DFT-PBEsol gives tantalum mononitride [P-62m, #189] a bulk modulus K of 330 GPa. Experiment gives it a bulk modulus of 288 GPa (powder, synchrotron X-ray diffraction in a diamond anvil cell).